- Sr2InSbO6 (space group C2/m), N substituting for O (3-fold site), 1 in 18: DD-PBE0 calculated largest eigenvalue gap in the neighborhood of the Fermi level 3.209 eV, calculated gap between the highest occupied and lowest unoccupied levels 3.209 eV, net μ_spin per cell 1 μ_B, largest local spin magnetic moment μ_spin 0.724 μ_B; vs expt.: undoped Sr2InSbO6 (P21/c): band gap = 4.2 eV (powder, diffuse reflectance)
- PbBrI (space group R-3m, No. 166), iodine-site tellurium (Te_I), 1 in every 8 substituted: rVV10 calculated largest eigenvalue gap in the neighborhood of the Fermi level 1.433 eV, calculated gap between the highest occupied and lowest unoccupied levels 0.000 eV
- CdRb2SbH (space group P21/m, No. 11), cadmium-site indium (In_Cd), 1 in every 6 substituted: r²SCAN+D3(BJ) calculated largest eigenvalue gap in the neighborhood of the Fermi level 0.638 eV, calculated gap between the highest occupied and lowest unoccupied levels 0.638 eV
- NbLi5O5 (space group C2/c, No. 15), neutral missing oxygen atom (v_O) (site 3 of 3), 44-atom simulation cell: DFT (r2SCAN) calculated largest eigenvalue gap in the neighborhood of the Fermi level 2.954 eV, calculated gap between the highest occupied and lowest unoccupied levels 1.095 eV
- Ta2Zn3O8 (space group C2/c, No. 15): DD-PBE0 calculated largest eigenvalue gap in the neighborhood of the Fermi level 6.090 eV, calculated gap between the highest occupied and lowest unoccupied levels 6.090 eV; vs expt.: band gap = 4.5 eV (powder, UV-Vis diffuse reflectance)
- double perovskite cesium sodium iron chloride: DD-r²SCANH calculated largest eigenvalue gap in the neighborhood of the Fermi level 4.614 eV, calculated gap between the highest occupied and lowest unoccupied levels 4.614 eV, largest local spin magnetic moment μ_spin 4.289 μ_B; vs expt.: band gap = 2.48 eV (cubic ordered double perovskite, single crystal, 90 K, optical absorption), ordered moment = 3.4 μB (for Fe, 1.5 K, neutron powder diffraction)
- LaAuS2 (space group Pbcm), P substituting for S (5-fold site), 1 in 16: DFT-PBEsol calculated largest eigenvalue gap in the neighborhood of the Fermi level 0.694 eV, calculated gap between the highest occupied and lowest unoccupied levels 0.000 eV
- Cd5SeTe4 (space group I-4m2): hybrid DFT (HSE06) calculated largest eigenvalue gap in the neighborhood of the Fermi level 1.408 eV, calculated gap between the highest occupied and lowest unoccupied levels 1.408 eV; vs expt.: Cd5SeTe4 (alloy, F-43m): band gap = 1.43 eV (photoluminescence)
- Rb2PtTe2 (space group C2/m), Bi substituting for Pt, 1 in 7: optB88-vdW calculated largest eigenvalue gap in the neighborhood of the Fermi level 0.586 eV, calculated gap between the highest occupied and lowest unoccupied levels 0.075 eV
- ZnCd3Se4 (space group Pm, No. 6), neutral missing selenium atom (v_Se) (site 1 of 4), 32-atom simulation cell: hybrid DFT (HSE06) calculated largest eigenvalue gap in the neighborhood of the Fermi level 2.230 eV, calculated gap between the highest occupied and lowest unoccupied levels 2.230 eV
- Cd8S3Se5 (space group P3m1, No. 156), neutral missing selenium atom (v_Se) (site 1 of 5), 48-atom simulation cell: DD-r²SCANH calculated largest eigenvalue gap in the neighborhood of the Fermi level 2.149 eV, calculated gap between the highest occupied and lowest unoccupied levels 2.149 eV
- fergusonite yttrium tantalate (space group C2/c, No. 15), yttrium-site palladium (Pd_Y), 1 in every 4 substituted: mBJ (remark: doubtful) calculated largest eigenvalue gap in the neighborhood of the Fermi level 2.177 eV; vs expt.: undoped YTaO4 (C2/c): optical gap = 5.0 eV (single crystal, absorption edge from Tauc plots of polarized transmittance)
- RbCrSnSe4 (space group Pm), neutral Se vacancy (site 3 of 4), 28-atom cell: hybrid DFT (HSE06) calculated largest eigenvalue gap in the neighborhood of the Fermi level 0.542 eV, calculated gap between the highest occupied and lowest unoccupied levels 0.542 eV, net μ_spin per cell 12 μ_B, largest local spin magnetic moment μ_spin 3.236 μ_B
- rhombohedral bismuth ferrite (space group R3c, No. 161), bismuth-site manganese (Mn_Bi), 1 in every 6 substituted: DSH calculated largest eigenvalue gap in the neighborhood of the Fermi level 2.691 eV, calculated gap between the highest occupied and lowest unoccupied levels 0.000 eV, net μ_spin per cell 4 μ_B, largest local spin magnetic moment μ_spin 4.355 μ_B
- Al5InP6 (space group C222, No. 21): HSE03 calculated largest eigenvalue gap in the neighborhood of the Fermi level 2.133 eV, calculated gap between the highest occupied and lowest unoccupied levels 2.133 eV
- CsNiBr3 (cesium nickel bromide) (space group P63/mmc, No. 194), neutral hydrogen interstitial defect (H_i), 30-atom simulation cell: DD-r²SCANH (remark: doubtful) calculated largest eigenvalue gap in the neighborhood of the Fermi level 4.389 eV, calculated gap between the highest occupied and lowest unoccupied levels 4.389 eV, net μ_spin per cell 9 μ_B, largest local spin magnetic moment μ_spin 1.680 μ_B
- Cd2Ge2P3As (space group C2, No. 5), arsenic-site carbon (C_As), 1 in every 4 substituted: DFT (r2SCAN) calculated largest eigenvalue gap in the neighborhood of the Fermi level 1.026 eV, calculated gap between the highest occupied and lowest unoccupied levels 0.000 eV
- AlMnYS4 (space group Imma, No. 74): HSE12 (remark: not the ground state) calculated largest eigenvalue gap in the neighborhood of the Fermi level 1.388 eV, calculated gap between the highest occupied and lowest unoccupied levels 1.388 eV, largest local spin magnetic moment μ_spin 4.618 μ_B
- ZnHgC4N4Se4 (space group I-4, No. 82), carbon-site silicon (Si_C), 1 in every 8 substituted: DFT-PBEsol (remark: doubtful: the cell isn't fully relaxed) calculated largest eigenvalue gap in the neighborhood of the Fermi level 1.877 eV, calculated gap between the highest occupied and lowest unoccupied levels 1.877 eV
- HfZr3Se8 (space group R-3m): rev-vdW-DF2 calculated largest eigenvalue gap in the neighborhood of the Fermi level 0.237 eV, calculated gap between the highest occupied and lowest unoccupied levels 0.237 eV
- β-strontium orthosilicate, oxygen-site hydrogen (H_O) (site 3 of 4), 1 in every 16 substituted: SCAN0 calculated largest eigenvalue gap in the neighborhood of the Fermi level 3.881 eV, calculated gap between the highest occupied and lowest unoccupied levels 3.006 eV, net μ_spin per cell 1 μ_B, largest local spin magnetic moment μ_spin 0.131 μ_B
- PbZrO3 (lead zirconate) (space group Pbam, No. 55), oxygen-site sulfur (S_O) (site 5 of 5), 1 in every 24 substituted: r²SCAN+rVV10 calculated largest eigenvalue gap in the neighborhood of the Fermi level 2.897 eV, calculated gap between the highest occupied and lowest unoccupied levels 2.897 eV
- HgAg2SiS2Se2 (space group C2, No. 5), sulfur-site chlorine (Cl_S), 1 in every 8 substituted: DFT (r2SCAN) calculated largest eigenvalue gap in the neighborhood of the Fermi level 0.408 eV, calculated gap between the highest occupied and lowest unoccupied levels 0.000 eV
- ZnNa2GeO4 (space group Pc, No. 7), neutral missing sodium atom (v_Na) (site 2 of 2), 32-atom simulation cell: hybrid DFT (HSE06) calculated largest eigenvalue gap in the neighborhood of the Fermi level 4.114 eV, calculated gap between the highest occupied and lowest unoccupied levels 0.241 eV, net μ_spin per cell 1 μ_B, largest local spin magnetic moment μ_spin 0.213 μ_B
- PtSn3S7Te (space group R3m, No. 160): r²SCAN+rVV10 calculated largest eigenvalue gap in the neighborhood of the Fermi level 0.587 eV, calculated gap between the highest occupied and lowest unoccupied levels 0.587 eV
- ZrGe2O6 (space group C2/c, No. 15): DFT-PBEsol calculated largest eigenvalue gap in the neighborhood of the Fermi level 3.992 eV, calculated gap between the highest occupied and lowest unoccupied levels 3.992 eV
- Tl3CO3F (space group P63/m, No. 176), carbon-site silicon (Si_C), 1 in every 4 substituted: hybrid DFT (HSE06) calculated largest eigenvalue gap in the neighborhood of the Fermi level 3.469 eV, calculated gap between the highest occupied and lowest unoccupied levels 3.469 eV
- GaScY6N8 (space group R-3m, No. 166), neutral lithium interstitial defect (Li_i), 48-atom simulation cell: mBEEF calculated largest eigenvalue gap in the neighborhood of the Fermi level 0.967 eV, calculated gap between the highest occupied and lowest unoccupied levels 0.000 eV
- alpha-vanadium pentoxide (space group Pmmn, No. 59): hybrid DFT (HSE06) calculated largest eigenvalue gap in the neighborhood of the Fermi level 3.198 eV, calculated gap between the highest occupied and lowest unoccupied levels 3.198 eV; vs expt.: band gap = 2.2 eV
- BS2 (boron disulfide) (space group P21/c, No. 14), boron-site silicon (Si_B) (site 1 of 2), 1 in every 16 substituted: PBE0 calculated largest eigenvalue gap in the neighborhood of the Fermi level 1.868 eV, calculated gap between the highest occupied and lowest unoccupied levels 1.642 eV, net μ_spin per cell 1 μ_B, largest local spin magnetic moment μ_spin 0.147 μ_B
- AgSrP (space group P63/mmc, No. 194): HSE03 calculated largest eigenvalue gap in the neighborhood of the Fermi level 0.732 eV, calculated gap between the highest occupied and lowest unoccupied levels 0.732 eV
- Al4Ga2P3As3 (space group Pmm2, No. 25), gallium-site germanium (Ge_Ga) (next to 2 As and 2 P), 1 in every 4 substituted: hybrid DFT (HSE06) calculated largest eigenvalue gap in the neighborhood of the Fermi level 1.434 eV, calculated gap between the highest occupied and lowest unoccupied levels 0.000 eV